{"compound": "Al3Ga3PAs5", "space_group": "No. 146", "method": "GGA-PBEsol", "V/N [A^3/atom]": 22}
{"compound": "Ti4InN2S", "space_group": "No. 38", "method": "GGA-PBEsol", "V/N [A^3/atom]": 13}
{"compound": "magnesium titanate", "space_group": "No. 2", "observed": "MgTiO3 (R-3): volume = 10.25 Å³/atom (diffraction)", "method": "MACE-MPA-0 (machine-learned potential)", "V/N [A^3/atom]": 15}
{"compound": "CdHg2Te3", "space_group": "No. 119", "method": "Stillinger-Weber (force field)", "V/N [A^3/atom]": 34}
{"compound": "SrMgSi", "space_group": "No. 62", "method": "GGA-PBEsol", "V/N [A^3/atom]": 25}
{"compound": "Sr2Pd2Ga", "space_group": "No. 71", "method": "GGA-PBEsol", "V/N [A^3/atom]": 24}
{"compound": "cubic cesium silver bismuth bromide", "method": "r2SCAN meta-GGA", "V/N [A^3/atom]": 36}
{"compound": "ScIn2AlN4", "space_group": "No. 6", "method": "GGA-PBEsol", "V/N [A^3/atom]": 14}